Calculated properties

compound & space group & system & functional & calculated smallest direct gap [eV] & expt. \\
\hline
lead mercury telluride (PbHgTe$_{2}$) & Pmn2$_{1}$, #31 & at 1 gigapascals & HISS & 1.287 & - \\
scandium indium aluminum nitride (Sc$_{3}$In$_{3}$AlN$_{7}$) & R3m, #160 & - & GW (G₀W₀@r²SCAN) & 2.837 & - \\
Sb$_{4}$Se$_{3}$ & Pnma, #62 & - & N12-SX & 1.965 & - \\
MgZn$_{3}$S$_{3}$Te & P3m1, #156 & at the lattice parameters of CdZn$_{3}$S$_{3}$Te & HISS+SOC & 0.977 & - \\
BeHgGeS4 & I-4 & on the lattice of BeHgGeSe4 & HSE06 hybrid DFT & 2.210 & - \\
cesium strontium magnesium sulfide (Cs$_{2}$SrMg$_{2}$S$_{4}$) & C2/m, #12 & (001)-plane biaxial strain: +1.6%, cell clamped out of plane & optB86b-vdW & 2.596 & - \\
Fr$_{3}$CsBr$_{4}$I$_{4}$ & Amm2, #38 & - & HSE06 hybrid DFT & 2.529 & - \\
barium thallium indium phosphide (Ba$_{4}$Tl$_{3}$InP$_{4}$) & Cm, #8 & - & DFT (PBEsol) & 1.052 & - \\
ordered GaTe$_{0.5}$Se$_{0.5}$ & R3m, #160 & biaxially strained by -1.5% in the (0001) plane & r²SCAN+D3(BJ) & 1.171 & GaTe0.5Se0.5 (alloy, monoclinic, C2/m): band gap = 1.8 eV (nanostructure, photoluminescence) \\
rutile germania & P4$_{2}$/mnm, #136 & uniaxial [001] strain of +0.8% & HSE06 hybrid DFT & 3.598 & unstrained GeO2 (rutile, P42/mnm): band gap = 4.68 eV \\
CsLi$_{2}$SbBr$_{6}$ & R$\bar{3}$, #148 & - & SCAN0 & 4.556 & - \\
barium lanthanum tantalum oxide (Ba$_{2}$LaTaO$_{6}$) & C2/m, #12 & - & HSE06 hybrid DFT & 5.207 & - \\
methane & C2/c, #15 & at 4 gigapascals & HSE06+D3 & 9.736 & - \\
pyroxene-type BiGaO$_{3}$ & - & uniaxial [001] strain of -1.2% & DFT-LDA & 1.965 & - \\
ZrPtGe & F-43m & - & GLLB-SC & 2.247 & - \\
HgSb2Se2Cl2 & C2/m & +0.8% biaxial strain in the (001) plane & evGW@r²SCAN & 1.989 & - \\